Compound & Space group & System & experiment & Functional & Result \\
\hline
YAuTe2 & R-3m, rhombohedral & - & - & PBEsol & lowest optical phonon at the zone centre (negative if imaginary) -32.12 cm⁻¹ \\
CaAg2 & P6/mmm, hexagonal & - & CaAg2 (Imma): volume = 23.05 Å³/atom (diffraction) & PET-OMat-S (machine-learned potential) & volume 24 Å³ per atom \\
Ni2N & Pbcn & - & - & PBEsol & bulk modulus 238 GPa \\
Cs3CuGe4 & Pmmn & - & - & r2SCAN & formation energy -0.3 eV per atom \\
Ba6Mn2N6O & R-3, rhombohedral & - & - & PBEsol & elastic Debye temperature 282.4 K \\
CoGaGe & P4/nmm & -2.4% biaxial strain in the (001) plane & - & LDA & density of states within about 0.2 eV of the Fermi level 0.555 states/eV per atom \\
SrLu2HfO6 & R-3, rhombohedral & in the SrLa2HfO6 lattice & - & MACE-MPA-0+D3(BJ) (machine-learned potential) & shear modulus (Hill average) 51.15 GPa; Young's modulus (Hill average) 126.3 GPa; elastic constant C11 180.3 GPa; elastic constant C12 56.58 GPa; elastic constant C13 24.25 GPa; elastic constant C33 152.7 GPa \\
Mg3Hg3Se4Te2 & P3m1 & - & - & PET-OMAD-S+D3(BJ) (machine-learned potential) & formation energy -0.5 eV per atom \\
NaLiMgZrSe4 & P2/m, monoclinic & - & - & r2SCAN & hole mass (harmonic mean over directions) 0.498 m_e \\
Ni3GeS4 & Fmm2, orthorhombic & - & - & r2SCAN & density of states within about 0.4 eV of the Fermi level 0.773 states/eV per atom \\
Be8HfTi3 & Fmmm, orthorhombic & in the Be8HfZr3 lattice & - & LDA & density of states within about 0.4 eV of the Fermi level 0.735 states/eV per atom \\
SnTaO3 & C2, monoclinic & -0.8% isotropic strain within the (100) plane & unstrained SnTaO3 (Pm-3m): volume = 11.68 Å³/atom (diffraction) & r2SCAN & volume 17 Å³ per atom \\